DFT results

Task: estimate the DFT (PBE) result for Co₃Pd (P6̄m2, No. 187) (using the Co₃Cu cell parameters).
Answer: ⟨dNN⟩ 2.431 angstrom and mean distance between the palladium site and the 12 closest atoms 2.559 angstrom

Q: What does DFT (PBE) give for ordered Hg₀.₅Zn₀.₅Te (P4̄m2, No. 115) (remark: without LO-TO splitting)?
A: The highest phonon wavenumber at q = 0 (without LO–TO splitting) is 157 cm^-1.

Q: What does MACE-MPA-0 (machine-learned potential) give for ZnBeSeTe (P3m1, No. 156) (remark: without LO-TO splitting)?
A: The highest phonon wavenumber at q = 0 (without LO–TO splitting) is 478 cm^-1.

Task: estimate the PET-MAD-S 1.6 (machine-learned potential) result for SnSi₂Ge₃ (C222, No. 21).
Answer: V/N 23.6 Å^3/atom

Task: estimate the DFT (PBEsol) result for Cd₂Bi (P6/mmm, No. 191) (using the In₂Bi cell parameters) (remark: doubtful).
Answer: density of electronic states g(E) within roughly 0.2 eV on either side of the Fermi level 0.553 states/eV per atom

Task: estimate the r2SCAN meta-GGA result for HfSn₂ (P6₂22, No. 180) ((0001) biaxial strain, ε = -1.2%) (remark: doubtful).
Answer: ΔE vs. the undeformed cell 5.047 meV atom⁻¹

Q: What does DFT (PBEsol) give for a freestanding sheet of BiSb₅Se₉ (in-plane uniaxial ε = +2.4%, ⊥ shortest lattice translation)?
A: The ⟨dNN⟩ is 2.815 angstrom, the thickness d from the bottommost to the topmost atom is 6.806 angstrom, the shortest bond length from Se to its first coordination sphere is 2.751 angstrom, the longest Se bond length in the first coordination shell is 3.013 angstrom and the lateral strain ε_lat (in-plane) is -0.686 %.

Task: estimate the DFT (PBE) result for α-nickel sulphide (P6₃/mmc, No. 194) (shear strain of +1.2% between the [112̄0] and [11̄00] directions) (remark: without LO-TO splitting).
Answer: highest phonon wavenumber at q = 0 (without LO–TO splitting) 273 cm^-1
Experimentally, unstrained NiS (R3m) has a highest zone-centre phonon of 370 cm⁻¹ (Raman).

Q: What does DFT (PBE) give for fcc gold?
A: The density of electronic states g(E) within roughly 0.2 eV on either side of the Fermi level is 0.283 states/eV per atom, the Fermi-surface average of vF is 13.43 10⁵ m/s, the Hill shear modulus is 20.59 GPa, the aggregate Young's modulus Y (VRH) is 59.00 GPa, the elastic stiffness c11 is 162.2 GPa and the elastic stiffness c12 is 137.9 GPa.
When it is measured, the shear modulus is 28.5 GPa (polycrystal, hard drawn), the Young's modulus is 77 GPa (298 K, commercial purity), the C11 is 186 GPa (fcc, single crystal, 298 K) and the C12 is 163.1 GPa (fcc, 300 K).

Task: estimate the DFT (PBE) result for full-Heusler MnRu₂Si (+3% biaxial strain in (001), no Poisson relaxation).
Answer: total magnetic moment per atom 0.75 μB/atom

Q: What does DFT-LDA give for a sheet of Y2Se2Te?
A: The VBM depth below vacuum is 5.94 eV.

Q: What does DFT (PBEsol) give for ordered Sn₀.₅Ge₀.₅O₂ (I4̄m2, No. 119) (+1.2% [001] uniaxial strain)?
A: The calculated band-gap energy is 0.86 eV.

Q: What does DFT (PBE) give for a freestanding sheet of indium(II) sulfide?
A: The conduction band minimum below the vacuum level is 4.67 eV.

Task: estimate the r2SCAN meta-GGA result for W₅Mo₂C₇ (Cm, No. 8) (+3.6% [001] uniaxial strain).
Answer: cell parameter a 7.537 angstrom, b lattice parameter 2.889 angstrom, cell length c 13.66 angstrom, ρ 13.35 g/cc, ⟨dNN⟩ 2.183 angstrom and shortest bond length from C to its first coordination sphere 2.179 angstrom

Q: What does DFT (PBE) give for a freestanding sheet of boron monophosphide (remark: without LO-TO splitting)?
A: The highest phonon wavenumber at q = 0 (without LO–TO splitting) is 957 cm^-1.

Q: What does DFT (PBE) give for BiInS2Te (Imm2) (at 4 GPa)?
A: The calculated band-gap energy is 0.43 eV.

Q: What does DFT (PBEsol) give for wurtzite gallium monophosphide (P6₃mc, No. 186) (-1.6% [0001] uniaxial strain)?
A: The frequency of the lowest Γ-point optical mode (negative values denote imaginary frequencies) is 70.23 cm^-1.

Task: estimate the PBE+D3(BJ) result for ordered AlTe₀.₂₅Se₀.₅S₀.₂₅ (P3m1, No. 156).
Answer: frequency of the lowest Γ-point optical mode (negative values denote imaginary frequencies) 23.37 cm^-1

Q: What does PET-OMat-S (machine-learned potential) give for indium monoantimonide (F4̄3m, No. 216) (using the GaSb cell parameters) (remark: without LO-TO splitting)?
A: The highest phonon wavenumber at q = 0 (without LO–TO splitting) is 210 cm^-1.
Experimentally, unstrained InSb (zinc blende, F-43m) has a highest zone-centre phonon of 180 cm⁻¹ (Raman spectroscopy).

Task: estimate the DFT (PBEsol) result for hexagonal zinc monosulfide ((101̄0) biaxial strain, ε = -0.75%).
Answer: harmonic mean of the directional hole effective masses 0.470 m₀, ΔE vs. the undeformed cell 1.077 meV atom⁻¹ and average in-plane normal stress (+ tensile, − compressive) -1.055 GPa
Experimentally, unstrained ZnS (P63mc) has a hole mass of 1.4 m_e (along c, top).

Q: What does DFT-LDA give for ordered Mg₀.₅Hg₀.₅ClBr (Cm, No. 8)?
A: The electron effective mass is 0.34 m₀.

Q: What does vdW-DF2 give for 3R-MoSSe (R3m, No. 160) (+1% [112̄0] uniaxial strain)?
A: The V/N is 22.0 Å^3/atom.

Q: What does DFT (PBEsol) give for Hf₂VCN₂ (P3m1, No. 156) (using the Ti₂VCN₂ cell parameters)?
A: The calculated band-gap energy is 0.00 eV.

Q: What does DFT (PBE) give for NaLiAl2Se4 (P4/mmm)?
A: The V/N is 19.7 Å^3/atom.